## CuHg$_{2}$BS$_{4}$ (I-4, tetragonal), -0.75% axial strain in the [100] direction
HSE06 results
volume per atom: 19.3 Å^3/atom

## MgNb2B6 (P6/mmm)
LDA results
volume per atom: 8.8 Å^3/atom

## TaMo$_{3}$Se$_{7}$Te (P3m1, trigonal), P = 3 GPa
HSE06+D3(BJ) results
volume per atom: 18.9 Å^3/atom

## SrPtSi$_{2}$ (R-3m, rhombohedral)
r²SCAN results
volume per atom: 20.7 Å^3/atom

## YSc$_{2}$AlN$_{4}$ (R-3m, rhombohedral), biaxial ε$_{∥}$ = +1.6%, (10-10) plane
HSE06 results
volume per atom: 11.6 Å^3/atom

## SnGe (C2/m)
LDA results
volume per atom: 27.1 Å^3/atom

## CaBiAsO$_{6}$ (P312, trigonal), biaxial ε$_{∥}$ = -0.5%, (11-20) plane
r²SCAN results
volume per atom: 13.0 Å^3/atom

## LiVO$_{3}$ (Cm, monoclinic)
PBEsol results
volume per atom: 15.3 Å^3/atom

## ordered SrSe$_{0.8}$Te$_{0.2}$ (Immm, orthorhombic), +3.6% axial strain in the [001] direction
r²SCAN results
volume per atom: 32.8 Å^3/atom

## MoRh (P4/mmm, tetragonal)
PET-OMAD-S (machine-learned potential) results
volume per atom: 14.2 Å^3/atom

## GdOF (P4/nmm, tetragonal)
LDA+U results
volume per atom: 11.7 Å^3/atom

## Na$_{2}$TiWN$_{4}$ (I-4, tetragonal)
PBEsol results
volume per atom: 14.7 Å^3/atom

## NaInTe$_{2}$ (C2, monoclinic)
PBEsol results
volume per atom: 32.2 Å^3/atom
experiment: NaInTe2 (I4/mcm): volume 31.53 Å³/atom (diffraction)

## Hf$_{3}$TeSe$_{2}$H$_{3}$I$_{3}$ (Cm, monoclinic)
HSE06+D3 results
volume per atom: 21.2 Å^3/atom

## Hf$_{2}$MoPt (Fm-3m, cubic)
LAK results
volume per atom: 18.4 Å^3/atom

## Ba$_{3}$Fe$_{2}$S$_{6}$ (I4/mmm, tetragonal)
HSE06 results
remark: not the ground state
volume per atom: 25.8 Å^3/atom

## LiNbO3-type TiFeO$_{3}$
HSE06 results
volume per atom: 10.4 Å^3/atom
experiment: TiFeO3 (R-3): volume 10.53 Å³/atom (diffraction)

## ZrCu$_{2}$Ga (Fm-3m, cubic), -0.75% axial strain in the [111] direction
HSE06 results
volume per atom: 14.9 Å^3/atom

## MgCa3O4 (P-43m)
MACE-MPA-0 (machine-learned potential) results
volume per atom: 16.6 Å^3/atom

## Pt$_{3}$Cu (P4/mmm, tetragonal)
r²SCAN results
volume per atom: 14.4 Å^3/atom

## W2AuPd3 (Pmm2)
r²SCAN results
volume per atom: 15.2 Å^3/atom

## InHOSe (P21/m)
MACE-MPA-0 (machine-learned potential) results
volume per atom: 18.0 Å^3/atom

## AuIn$_{2}$SnBi (P3m1, trigonal)
PBEsol results
volume per atom: 26.7 Å^3/atom

## LiAg$_{3}$HfSe$_{4}$ (P-43m, cubic)
PBEsol results
volume per atom: 25.2 Å^3/atom